We ran EAM (force field) on CoPtCu2 (Cmmm) and found that its cell volume per atom is 11.9 Å³/atom.
When monoclinic Ge3C2 (Cm) is calculated with PBE, the cell volume per atom is 14.2 Å³/atom.
We ran PBE on double perovskite Ba2NiMoO6 (remark: doubtful: it includes the strain energy of another functional's geometry) and found that its formation energy is -2.15 eV/atom.
When orthorhombic ordered Si0.5Sn0.5 (Imm2) is calculated with r2SCAN, the bulk modulus K is 58 GPa.
We ran PBE on monoclinic FePdGeSi (P2_1) (fixed FeNiGeSi cell) and found that its theoretical band-gap energy is 0.00 eV.
When tetragonal LaNbO4 (I4_1/a) (P = 9 GPa) is calculated with PET-MAD-S 1.6 (machine-learned potential), the lowest Γ-point phonon frequency excluding acoustic modes (imaginary reported as negative) is 67.68 cm-1.
We ran r²SCAN+rVV10 on GaB2N3 (P-6m2) and found that its average DOS within approximately ±0.4 eV of the Fermi level is 0.230 states/eV per atom.
When trigonal CdZnSSe (P3m1) (biaxial ε∥ = +3%, (11-20) plane) is calculated with r2SCAN, the lattice strain perpendicular to the (11-20) planes is -2.663 %.
We ran PBE on B2 RbI (biaxial ε∥ = -2%, (001) plane) and found that its cell volume per atom is 43.8 Å³/atom. Experiment gives unstrained RbI (Fm-3m) a volume of 49.47 Å³/atom (diffraction).
We ran PBE+D3(BJ) on rhombohedral Sb2Te2S (R3m) and found that its C13 is 27.88 GPa, its C33 is 50.07 GPa, its C44 is 36.39 GPa and its Poisson's ratio (Voigt–Reuss–Hill average) is 0.246.
We ran PBE+U on Ti2MnNb6O21 (Cm) and found that its cell volume per atom is 13.8 Å³/atom.
When tetragonal ordered Al0.625Ga0.375N (P-4) is calculated with HSE06@PBE, the theoretical Eg^dir is 4.317 eV.
We ran PBEsol on SiGe (Pmma) (remark: without LO-TO splitting) and found that its ω_max(Γ) is 480 cm-1. In experiments on Si0.5Ge0.5 (diamond-type random alloy, Fd-3m), the highest zone-centre phonon is 490 cm⁻¹ (film, 300 K, Raman scattering).
When hexagonal ordered AlSe0.25S0.75 (P-6m2) is calculated with RPBE+D3, the cell volume per atom is 22.8 Å³/atom.
When monoclinic Bi2Sb4Se2Te7 (C2/m) (uniaxially strained by +1.6% along [010]) is calculated with PBE+D3(BJ), the strain-induced change in total energy is 1.231 meV per atom and the stress along the uniaxial loading direction (positive for tension) is 0.835 GPa.
When tetragonal Na2MgF4 (I4/mmm) is calculated with PET-MAD-S 1.6 (machine-learned potential), the cell volume per atom is 12.4 Å³/atom.
When rhombohedral WIr3O8 (R-3) (biaxial ε∥ = +1.2%, (0001) plane) is calculated with PBEsol, the average DOS within approximately ±0.4 eV of the Fermi level is 0.303 states/eV per atom, the strain-induced change in total energy is 3.876 meV per atom and the mean in-plane stress σ∥ (positive = tensile) is 5.083 GPa.
We ran PBE on Au7Cu3 (C2) and found that its cell volume per atom is 16.7 Å³/atom.
We ran GFN1-xTB (tight binding) on orthorhombic AlB7N8 (Cmm2) (-1.5% strain along the [100] axis, no transverse cell relaxation) and found that its theoretical Eg^dir is 2.575 eV.
We ran PW91 on hexagonal Ni3Pd (P-6m2) and found that its net magnetic moment μ is 0.59 μB/atom. Experiment gives Ni0.75Pd0.25 (alloy, Fm-3m) a saturation moment per atom of 0.59 μB.
When TaMoSe2Te2 (P3m1) (+2.4% biaxial strain in the (0001) plane, other dimensions held) is calculated with LDA, the average DOS within approximately ±0.2 eV of the Fermi level is 0.521 states/eV per atom, the strain-induced change in total energy is 15.21 meV per atom and the mean in-plane stress σ∥ (positive = tensile) is 4.400 GPa.
We ran PBEsol on cubic YSn3 (Fm-3m) (P = 2 GPa) and found that its cell length a is 7.447 angstrom, its crystallographic density Dx is 7.158 g cm⁻³, its mean distance to the closest neighbouring atom is 3.225 angstrom, its shortest Sn–X distance (X in the first shell) is 3.225 angstrom, its longest Sn–neighbour distance in the first coordination sphere is 3.225 angstrom and its volumetric strain is -3.096 %.
We ran PBEsol on tetragonal TiTaRu2 (P4/mmm) (P = 4 GPa) and found that its volumetric strain is -1.524 %.
When monoclinic TaNbO5 (Pm) (+1.5% (001) biaxial strain, out-of-plane dimension fixed) is calculated with PBEsol (remark: doubtful), the mh* (harmonic average over directions) is 2.192 m_0.